DFT results

Calculations on monoclinic Sr₂YAgSe₄ [No. 10] with SevenNet-l3i5 (machine-learned potential) yield an average volume per atom of 27.7 Å³ per atom.

With vdW-DF-cx, we obtain for hexagonal NiO₂ [No. 186] (+1.5% (0001) biaxial strain) (remark: doubtful: it relaxed to a cell whose proportions differ from the given one's by over 8%) an average volume per atom of 9.7 Å³ per atom.

With optB86b-vdW, we obtain for tetragonal CrRh₂Sn [No. 139] (+2% strain applied along the [110] axis) an average volume per atom of 15.1 Å³ per atom.

With MACE-MPA-0 (machine-learned potential), we obtain for AuInSb [R-3m] an average volume per atom of 26.0 Å³ per atom.

With DFT (PBEsol), we obtain for Mo4AsP7 [P3m1] an average volume per atom of 16.3 Å³ per atom.

With DFT (PBEsol), we obtain for rhombohedral Sc₄Au₃Cd [No. 166] (P = 3 GPa) an average volume per atom of 18.9 Å³ per atom.

Calculations on cubic Fe₂InGe [No. 225] with DFT (PBEsol) (remark: not the ground state) yield an average volume per atom of 13.7 Å³ per atom.

Calculations on orthorhombic ordered Ga₀.₂₅In₀.₇₅As [No. 31] with HSE06 hybrid DFT yield an average volume per atom of 27.0 Å³ per atom.

With HSE06+D3(BJ), we obtain for monoclinic Sr₂SnI₆ [No. 12] (+3% (001) biaxial strain) an average volume per atom of 43.4 Å³ per atom.

Calculations on rhombohedral VRuCoSi₃ [No. 160] (P = 6 GPa) with DFT-LDA yield an average volume per atom of 13.3 Å³ per atom.

With r2SCAN meta-GGA, we obtain for tetragonal MgHgGe₂As₄ [No. 82] (-1.2% strain applied along the [001] axis) an average volume per atom of 24.9 Å³ per atom.

With r2SCAN meta-GGA, we obtain for orthorhombic Ca₂GeO₄ [No. 55] an average volume per atom of 11.8 Å³ per atom. In experiments on Ca2GeO4 (Pnma), the volume is 14.46 Å³/atom (295 K, diffraction).

With PET-OMat-S+D3(BJ) (machine-learned potential), we obtain for rhombohedral GaS [No. 160] an average volume per atom of 21.4 Å³ per atom. Measurements on GaS (P63/mmc) find a volume of 21.57 Å³/atom (diffraction).

With r2SCAN meta-GGA, we obtain for cinnabar (HgS) an average volume per atom of 25.3 Å³ per atom. Experimentally, HgS (P3221) has a volume of 23.55 Å³/atom (diffraction).

With PET-OMat-S (machine-learned potential), we obtain for hexagonal BaIrTe [No. 187] an average volume per atom of 29.4 Å³ per atom.

With DFT (PBEsol), we obtain for Fe2Pd4CuPt [Cmmm] (at 8 GPa) an average volume per atom of 13.2 Å³ per atom.